Calculated properties

| crystal | space group | case | method | remark | result | experimental value |
|---|---|---|---|---|---|---|
| tetragonal nickel silicide (Ni2Si) | I4/mmm | cell parameters taken from Pt2Si | SevenNet-0 (machine-learned potential) | doubtful | lowest Γ-point phonon frequency excluding acoustic modes (imaginary reported as negative) 115.3 cm-1 | - |
| tetragonal silver aluminum oxide (AgAlO2) | P4/mmm | - | PBE+D3(BJ) | - | formation enthalpy -1.4 eV per atom | - |
| orthorhombic Sn | Cmce | - | DFT (PBE) | - | N(E) within ~0.4 eV of E_F 0.563 states/eV per atom | - |
| face-centered tetragonal In | - | - | DFT (r2SCAN) | doubtful: the cell's symmetry or starting geometry may have kept it from a lower structure | lattice parameter a 3.411 angstrom; cell parameter along the c axis 4.530 angstrom; avg. NN distance r_NN 3.308 angstrom | a = 3.245, c = 4.942 Å (diffraction) |
| HfZrGe2O8 | I-4 | -4.5% uniaxial strain along [001] | MACE-MPA-0 (machine-learned potential) | - | volume 10 Å³/atom | - |
| tetragonal hafnium zirconium oxide (Hf3ZrO8) | P-4m2 | (110) in-plane biaxial strain of -0.8% | DFT (PBE) | doubtful | hole effective mass (harmonic mean over directions) 1.143 mₑ | - |
| ScGaN2 | Cm | -1.5% biaxial strain in the (001) plane | DFT (LDA) | - | longest Sc–X distance (X = first-shell neighbor) 2.130 angstrom; strain component in the direction normal to (001) 1.072 % | - |
| monoclinic titanium tin sulfide (TiSn3S8) | Pm | - | rev-vdW-DF2 | - | volume 22 Å³/atom | - |
| tetragonal Ti2Mo2CN | I-4m2 | - | RPBE | - | N(E) within ~0.2 eV of E_F 0.832 states/eV per atom | - |
| trigonal indium bromide (InBr3) | P-3m1 | pressurized to 12 GPa | DFT (LDA) | - | volume 24 Å³/atom | InBr3 (C2/m) at ambient pressure: volume 30.33 Å³/atom (diffraction) |
| Bi4SeS | P3m1 | - | r2SCAN+rVV10 | - | N(E) within ~0.4 eV of E_F 0.405 states/eV per atom | - |
| rhombohedral Mg2GeSiO6 | R3 | - | DFT (PBE) | - | hole effective mass (harmonic mean over directions) 2.292 mₑ | - |